DFT-LDA gives Sn(Sb) (next to 6 Te) in a sheet of GeSb2SeTe3 (25% Sn doping) a computed largest gap near E_F of 0.358 eV and a computed gap between the highest occupied and lowest unoccupied levels of 0.000 eV.

HSE06@PBE gives Ga2PAs [P3m1] a computed largest gap near E_F of 1.560 eV and a computed gap between the highest occupied and lowest unoccupied levels of 1.560 eV. In experiments on GaP0.5As0.5 (alloy, F-43m), the band gap is 2.05 eV.

HSE06@PBE predicts that a neutral Pb vacancy in beta-PbO [Pbcm] (32-atom cell) has a computed largest gap near E_F of 1.927 eV and a computed gap between the highest occupied and lowest unoccupied levels of 1.927 eV. In experiments on undoped PbO (massicot, Pbcm), the band gap is 2.8 eV.

DFT (PBE) gives V(Y)× (site 1 of 2) in Y2Sc3InN6 [Pm] (calculated in a cell of 36 atoms) (remark: doubtful: the moment doesn't fit the electron count, so bands are partly filled on this k-mesh) a computed largest gap near E_F of 1.786 eV and a computed gap between the highest occupied and lowest unoccupied levels of 0.000 eV.

DFT (PBEsol) predicts that F(O) (next to 1 Zr) in lead zirconate titanate 50/50 (Pb2ZrTiO6) [P4mm] (site fraction 1/24) (remark: doubtful) has a computed largest gap near E_F of 2.193 eV.

SCAN gives SiGe [I-4m2] a computed largest gap near E_F of 0.684 eV and a computed gap between the highest occupied and lowest unoccupied levels of 0.684 eV. When Si0.5Ge0.5 (alloy, amorphous) is measured, the optical gap is 1.45 eV (film, hydrogenated a-Si,Ge:H, about 50 at.% Ge, glow discharge, Tauc plot).

HSE06 hybrid DFT predicts that MoSSe [P-6m2] has a computed largest gap near E_F of 1.176 eV and a computed gap between the highest occupied and lowest unoccupied levels of 1.176 eV. Measurements on MoSSe (P3m1) find a band gap of 1.96 eV (film, 1 layer, 13 K, scanning tunnelling spectroscopy).

r2SCAN meta-GGA gives NbBr4 [C2/m] a computed largest gap near E_F of 1.066 eV and a computed gap between the highest occupied and lowest unoccupied levels of 1.066 eV.

revPBE predicts that Sn(Al) (site 1 of 4) in Ga3Al4P2As5 [Cm] (25% Sn doping) has a computed largest gap near E_F of 0.958 eV and a computed gap between the highest occupied and lowest unoccupied levels of 0.000 eV.

r2SCAN+D3(BJ) predicts that Li5CuNb2S8 [P1] (near configuration) has a computed largest gap near E_F of 2.263 eV and a computed gap between the highest occupied and lowest unoccupied levels of 2.263 eV.

HSE03 gives MgZn4O5 [R3m] a computed largest gap near E_F of 2.335 eV and a computed gap between the highest occupied and lowest unoccupied levels of 2.335 eV. In experiments on Mg0.2Zn0.8O (wurtzite, P63mc), the band gap is 3.58 eV (film, 300 K, UV-Vis transmittance and reflectance).

HSE06@PBE predicts that zinc silicon nitride (ZnSiN2) [R-3m] has a computed largest gap near E_F of 3.663 eV and a computed gap between the highest occupied and lowest unoccupied levels of 3.663 eV.

revPBE predicts that Ge(In) in Sc2InN3 [P-3m1] (in-plane biaxial strain of +3%, (0001) orientation (pseudocubic {111}), 1-in-4 substitution) has a computed largest gap near E_F of 0.763 eV and a computed gap between the highest occupied and lowest unoccupied levels of 0.000 eV.

HSE03 predicts that V(Ge)× (site 2 of 2) in HfGe2SiO8 [P2] (calculated in a cell of 24 atoms) has a computed largest gap near E_F of 2.252 eV, a computed gap between the highest occupied and lowest unoccupied levels of 0.191 eV, a net spin magnetization integrated over the cell of 4 μ_B and a maximum spin magnetic moment on a single atom of 0.704 μ_B.

DFT-LDA gives Na(i)× in double perovskite cesium sodium yttrium fluoride (calculated in a cell of 30 atoms) a computed largest gap near E_F of 6.294 eV and a computed gap between the highest occupied and lowest unoccupied levels of 0.000 eV.

r2SCAN+rVV10 gives GeBiSbTe4 [R3m] a computed largest gap near E_F of 0.563 eV and a computed gap between the highest occupied and lowest unoccupied levels of 0.563 eV. In experiments on GeBiSbTe4 (trigonal, R-3m), the band gap is 0.2 eV.

PBE+D3(BJ) predicts that V(Si)× (site 2 of 2) in GeSi2N4 [P21/m] (calculated in a cell of 28 atoms) has a computed largest gap near E_F of 2.558 eV and a computed gap between the highest occupied and lowest unoccupied levels of 0.000 eV.

HSEsol gives V(O)× (site 4 of 6) in MgCd3Zn2O6 [P3m1] (calculated in a cell of 36 atoms) a computed largest gap near E_F of 0.596 eV and a computed gap between the highest occupied and lowest unoccupied levels of 0.596 eV.

DFT (PBEsol) predicts that HfTi3O8 [Pm] has a computed largest gap near E_F of 2.923 eV and a computed gap between the highest occupied and lowest unoccupied levels of 2.923 eV.

SCAN gives Cd18TeSe17 [R3m] a computed largest gap near E_F of 0.939 eV and a computed gap between the highest occupied and lowest unoccupied levels of 0.939 eV.

HSE06 hybrid DFT predicts that V(F)× in La2SbF2Cl [P4mm] (calculated in a cell of 24 atoms) has a computed largest gap near E_F of 0.449 eV, a computed gap between the highest occupied and lowest unoccupied levels of 0.449 eV, a net spin magnetization integrated over the cell of 1 μ_B and a maximum spin magnetic moment on a single atom of 0.046 μ_B.

DFT (PBEsol) gives Mg(Al) (next to 3 As and 1 P) in Ga2AlPAs2 [Pm] (site fraction 1/4) a computed largest gap near E_F of 0.762 eV and a computed gap between the highest occupied and lowest unoccupied levels of 0.000 eV.

DFT-LDA gives V(Sr)× (7-fold site) in Sr2SnS4 [Ama2] (calculated in a cell of 28 atoms) a computed largest gap near E_F of 1.501 eV and a computed gap between the highest occupied and lowest unoccupied levels of 1.501 eV.

HSEsol gives cubic Li3Bi [Fm-3m] a computed largest gap near E_F of 0.833 eV and a computed gap between the highest occupied and lowest unoccupied levels of 0.833 eV. When it is measured, the band gap is 0.7 eV (thermal gap).

HSE06@PBE gives P(As) (site 1 of 2) in MgH4As2O8 [P-1] (site fraction 1/4) a computed largest gap near E_F of 5.509 eV and a computed gap between the highest occupied and lowest unoccupied levels of 5.509 eV.

DFT (PBEsol) gives Mo substituting for In (site 2 of 2) in bixbyite In2O3 [Ia-3] (1 in 16) (remark: doubtful: the moment doesn't fit the electron count, so bands are partly filled on this k-mesh) a computed largest gap near E_F of 1.179 eV and a computed gap between the highest occupied and lowest unoccupied levels of 0.000 eV. Measurements on undoped In2O3 (bixbyite, Ia-3) find an optical gap of 3.71 eV.

HSE06@PBE gives Al(In) (site 2 of 3) in In3Ga4P7 [P1] (site fraction 1/6) a computed largest gap near E_F of 2.144 eV and a computed gap between the highest occupied and lowest unoccupied levels of 2.144 eV.

PBE0@PBE predicts that C(N) (site 1 of 2) in β-trisilicon tetranitride (3.12% C doping) (remark: doubtful) has a computed largest gap near E_F of 3.103 eV. In the lab, undoped Si3N4 (amorphous) shows a band gap of 5.0 eV (stoichiometric).

PBE0@PBE predicts that Cd(Se)× in Cd3SeTe2 [P3m1] (calculated in a cell of 24 atoms) has a computed largest gap near E_F of 0.819 eV.

DFT (PBEsol) predicts that Ga(i)× in GaAlN2 [P3m1] (calculated in a cell of 32 atoms) has a computed largest gap near E_F of 1.128 eV and a computed gap between the highest occupied and lowest unoccupied levels of 0.000 eV.

HSE06 hybrid DFT predicts that Yb(Ti) in titanium(IV) oxide (TiO2) [Fd-3m] (12.5% Yb doping) has a computed largest gap near E_F of 4.277 eV, a computed gap between the highest occupied and lowest unoccupied levels of 0.000 eV, a net spin magnetization integrated over the cell of 2 μ_B and a maximum spin magnetic moment on a single atom of 0.994 μ_B. In the lab, TiO2 (TiO2(B)) shows a band gap of 3.0 eV (n-type).

HSE06@PBE gives Cd4HgS5 [Cm] a computed largest gap near E_F of 1.386 eV and a computed gap between the highest occupied and lowest unoccupied levels of 1.386 eV.